LaBaSi₂Ge₂ (P-3m1)
functional: PBEsol
remark: without LO-TO splitting
highest zone-center phonon frequency: 300 cm⁻¹

Ba₄AsP (P4/mmm)
functional: LDA
remark: without LO-TO splitting
highest zone-center phonon frequency: 228 cm⁻¹

ZnNi₂Sc₃ (P4/mmm), lattice fixed to that of Sc₃Pd₂Zn
functional: PET-OMat-S (machine-learned potential)
remark: without LO-TO splitting
highest zone-center phonon frequency: 233 cm⁻¹

SnGeSi₆ (Pmm2), +3% shear deformation between [010] and [001]
functional: HSE06
remark: without LO-TO splitting
highest zone-center phonon frequency: 498 cm⁻¹

SrAl2Bi2 (P63/mmc)
functional: PET-OMAD-S (machine-learned potential)
remark: without LO-TO splitting
highest zone-center phonon frequency: 369 cm⁻¹

Ba₂HFI₂ (P-4m2)
functional: optB88-vdW
remark: without LO-TO splitting
highest zone-center phonon frequency: 783 cm⁻¹

W₆Ta (R-3m)
functional: EAM (force field)
remark: without LO-TO splitting
highest zone-center phonon frequency: 199 cm⁻¹

Sc₆SbAs₃Se₂ (C2)
functional: PBEsol
remark: without LO-TO splitting
highest zone-center phonon frequency: 276 cm⁻¹

zirconium molybdate (P-3m1)
functional: optB88-vdW
remark: doubtful: it relaxed to a cell whose proportions differ from the given one's by over 8%; without LO-TO splitting
highest zone-center phonon frequency: 975 cm⁻¹

ZnHg₃STe₃ (R3m), biaxially strained by +2.4% in the (11-20) plane
functional: Stillinger-Weber (force field)
remark: without LO-TO splitting
highest zone-center phonon frequency: 371 cm⁻¹

ZnCrF6 (R-3)
functional: GAM
remark: without LO-TO splitting
highest zone-center phonon frequency: 590 cm⁻¹

open-framework silicon (Si24), +3.38% shear deformation between [010] and [001]
functional: HSE06
remark: without LO-TO splitting
highest zone-center phonon frequency: 544 cm⁻¹
measured: unstrained Si (Fd-3m): highest zone-centre phonon 521 cm⁻¹ (at room temperature, by Raman spectroscopy)

VCu₂NaSe₄ (P-42m)
functional: PET-MAD-S 1.6 (machine-learned potential)
remark: without LO-TO splitting
highest zone-center phonon frequency: 351 cm⁻¹

MnTi₂B₆ (R-3m)
functional: PBEsol
remark: without LO-TO splitting
highest zone-center phonon frequency: 948 cm⁻¹

yttrium(III) telluride (Fddd)
functional: MACE-MPA-0 (machine-learned potential)
remark: without LO-TO splitting
highest zone-center phonon frequency: 174 cm⁻¹

Al₆PAs₅ (C222), biaxially strained by +1.5% in the (001) plane
functional: r2SCAN
remark: without LO-TO splitting
highest zone-center phonon frequency: 418 cm⁻¹

MgZn3Se3Te (P3m1)
functional: PET-OMAD-S (machine-learned potential)
remark: without LO-TO splitting
highest zone-center phonon frequency: 299 cm⁻¹

InNaS (Cmcm)
functional: r2SCAN
remark: without LO-TO splitting
highest zone-center phonon frequency: 279 cm⁻¹

ZnCdMg₆S₈ (P4/mmm)
functional: MACE-MPA-0 (machine-learned potential)
remark: without LO-TO splitting
highest zone-center phonon frequency: 330 cm⁻¹

SbGa₃P₃As (R3m)
functional: r2SCAN
remark: without LO-TO splitting
highest zone-center phonon frequency: 367 cm⁻¹

MoW₂Zr₂Ta (Amm2)
functional: PET-OMAD-S (machine-learned potential)
remark: without LO-TO splitting
highest zone-center phonon frequency: 241 cm⁻¹

CdPt₂Sc (I-4m2)
functional: MACE-MPA-0 (machine-learned potential)
remark: without LO-TO splitting
highest zone-center phonon frequency: 211 cm⁻¹

Cu₃Ta (P-6m2)
functional: EAM (force field)
remark: without LO-TO splitting
highest zone-center phonon frequency: 244 cm⁻¹

In3GaPAs3 (R3m)
functional: PET-OMAD-S (machine-learned potential)
remark: without LO-TO splitting
highest zone-center phonon frequency: 313 cm⁻¹

W3Cr5 (P4/mmm)
functional: HSE06
remark: without LO-TO splitting
highest zone-center phonon frequency: 374 cm⁻¹

CuO (P42/mmc)
functional: r2SCAN
remark: without LO-TO splitting
highest zone-center phonon frequency: 541 cm⁻¹
measured: CuO (monoclinic (tenorite), C2/c): highest zone-centre phonon 625 cm⁻¹ (powder, 300 K, Raman spectroscopy)

MgZrAuZn (F-43m)
functional: PBEsol
remark: without LO-TO splitting
highest zone-center phonon frequency: 249 cm⁻¹

Y₂AsN (P4/mmm), 10 GPa
functional: r2SCAN
remark: without LO-TO splitting
highest zone-center phonon frequency: 322 cm⁻¹

1T-PdSe2 (P-3m1), +0.75% shear strain between [0001] and [1-100]
functional: r2SCAN
remark: without LO-TO splitting
highest zone-center phonon frequency: 231 cm⁻¹
measured: unstrained PdSe2 (orthorhombic puckered pentagonal layered, Pbca): highest zone-centre phonon 271.5 cm⁻¹ (300 K, Raman)

Zn₄Be₄S₅Se₃ (R3m)
functional: PBEsol
remark: without LO-TO splitting
highest zone-center phonon frequency: 613 cm⁻¹

Hg₅S₃Te₂ (I-4m2)
functional: PBEsol
remark: without LO-TO splitting
highest zone-center phonon frequency: 247 cm⁻¹

Mo₂GeSi₃ (P4/mmm)
functional: PBEsol
remark: without LO-TO splitting
highest zone-center phonon frequency: 420 cm⁻¹